DFT results

- ZnRh$_2$Ta (I4/mmm, No. 139): DFT (r2SCAN) lattice constant a 4.094 Å, lattice constant c 6.924 Å
- Na2ScCrO4 (P2/m): AK13 largest spin moment on one atom 2.955 μB
- Rb$_3$TeF (Pm-3m, No. 221): DFT (LDA) volume 30.5 Å³/atom
- chalcopyrite CuBS$_2$, iron substituting for copper, 1 in every 8 substituted: DFT (r2SCAN) substitution energy 0.67 eV
- NaTl3Br4 (Cmmm), Te substituting for Br (next to 2 Na and 4 Tl), 25% Te: DSH calculated widest gap near the Fermi level 1.690 eV, calculated gap between filled and empty levels 0.000 eV
- InKCl$_3$ (R-3, No. 148): DFT (r2SCAN) formation energy -1.67 eV/atom
- TiNb$_2$HfO$_8$ (Imm2, No. 44): r2SCAN+rVV10 formation energy -3.15 eV/atom
- Sn$_2$S$_3$Te (P3m1, No. 156), bromine substituting for sulfur (site 3 of 6), 1 in every 18 substituted: mBEEF density of states within about 0.4 eV of the Fermi level 0.296 states/eV per atom
- AlZn$_8$Pt$_6$ (R-3, No. 148), (10-11)-oriented surface, film 11.7 angstroms in thickness: DFT-PBEsol work function 4.66 eV
- RuAl3 (P42/mnm): DFT (r2SCAN) calculated band gap 0.26 eV
- Rh$_5$Y$_4$Mg (P4/mmm, No. 123): DFT (r2SCAN) density of states within about 0.4 eV of the Fermi level 0.408 states/eV per atom
- AuInO2 (R-3m): SevenNet-0 (machine-learned potential) volume 15.4 Å³/atom
- CaSrBa$_2$ (F-43m, No. 216), (110)-oriented surface, film 9.9 angstroms in thickness: PET-MAD-S 1.6 (machine-learned potential) surface energy 0.37 J/m2
- Au$_3$RhHf$_2$ (P4mm, No. 99), (110)-oriented surface, film 4.9 angstroms in thickness: TM (remark: doubtful) density of states within about 0.2 eV of the Fermi level 0.685 states/eV per atom
- Ca6Mg2N (Fm-3m): rMS-RPBEl density of states within about 0.4 eV of the Fermi level 0.752 states/eV per atom
- Ta2Se (P4/nmm), Lu substituting for Ta (14-fold site), 1 in 16: HSE06+D3(BJ) density of states within about 0.4 eV of the Fermi level 0.337 states/eV per atom
- CoCrTi$_2$ (P4/mmm, No. 123), neutral titanium-on-cobalt antisite, periodic cell with 32 atoms: DFT (r2SCAN) mean outward shift of the defect site's first shell of neighbours 0.075 Å, largest shift of a host atom 0.100 Å
- Zn$_3$Pd (I4/mmm, No. 139): DFT (LDA) (remark: doubtful: it includes the strain energy of another functional's geometry) formation energy -0.36 eV/atom
- GaCrS$_3$ (Cmc2$_1$, No. 36): rev-vdW-DF2 volume 19.1 Å³/atom
- AlN (Fm-3m), Zn substituting for Al, 1 in 16: DFT-PBEsol substitution energy 4.53 eV
- mercuric sulfide (Pmmn, No. 59), (001)-oriented surface, film 12.4 angstroms in thickness: DFT-PBEsol work function 5.14 eV
- Fe5Pt2Ni (Pbam): DFT-PBEsol density of states within about 0.4 eV of the Fermi level 1.034 states/eV per atom, spin polarisation near the Fermi level -21.33 %, largest spin moment on one atom 2.732 μB
- PtB, (100) film, about 8 Å thick, with Ni for the outermost Pt: HSE12 work function 4.84 eV
- CuBa (R-3m, No. 166), (11-20)-oriented surface, film 8.7 angstroms in thickness: hybrid DFT (HSE06) work function 2.47 eV; vs experiment: CuBa (P63/mmc): work function = 2.5 eV